With r2SCAN, we obtain for Mn1 Mo1 V1 W1 (space group P42/mmc) (uniaxial [001] strain of +0.5%) an average volume per atom of 13.9 Å^3/atom.
Calculations on Hf1 Nb1 Se6 Zr1 (space group P3m1) with PBEsol yield an average volume per atom of 21.9 Å^3/atom.
With r2SCAN, we obtain for WInO4 (space group Cmmm) (-2% uniaxial strain along [010]) an average volume per atom of 12.0 Å^3/atom.
Calculations on C7H7NO2S4 (space group P21/c) with r²SCAN+D3(BJ) yield a unit-cell edge length a of 6.230 Å, a lattice constant b of 3.956 Å, a unit-cell edge length c of 40.28 Å, a density ρ of 1.776 g/cm³, a mean distance to the closest neighbouring atom of 1.258 Å and a β angle of the conventional unit cell of 90.55 deg. Experiment gives it a = 6.239, b = 3.993, c = 40.372 Å (100 K, synchrotron powder X-ray diffraction, on the paper's own axes).
With MACE-MPA-0 (machine-learned potential), we obtain for AgHgAl2O4 (space group P-6m2) a formation enthalpy of -2.02 eV atom⁻¹.
With LDA, we obtain for B3 In3 N4 P2 (space group P3m1) a theoretical bandgap energy of 0.00 eV.
Calculations on Co2 Ga3 Ti3 (space group P-62m) with PET-OMat-S (machine-learned potential) yield an average volume per atom of 14.5 Å^3/atom.
With r2SCAN, we obtain for Br1 Cs1 F6 (space group R-3m) (remark: doubtful) an electron effective mass of 1.94 m₀.
With HSE06, we obtain for Cl6 Hg1 K1 Tl1 (space group P312) a density ρ of 3.860 g/cm³, a mean distance to the closest neighbouring atom of 2.678 Å, a unit-cell edge length a of 6.869 Å, a unit-cell edge length c of 6.915 Å and an average of the 6 shortest interatomic distances from the K site of 3.206 Å.
With r2SCAN, we obtain for Ta5V2 (space group I4/mmm) a density ρ of 14.20 g/cm³, a mean distance to the closest neighbouring atom of 2.768 Å, a unit-cell edge length a of 3.230 Å, a unit-cell edge length c of 22.57 Å and an average of the 8 shortest interatomic distances from the V site of 2.706 Å.
Calculations on Bi2 Li1 Na1 S4 (space group P2/m) with PBEsol yield a bulk modulus of 45 GPa.
With PBEsol, we obtain for Al3 N2 P2 Sb1 (space group P3m1) an average volume per atom of 15.5 Å^3/atom.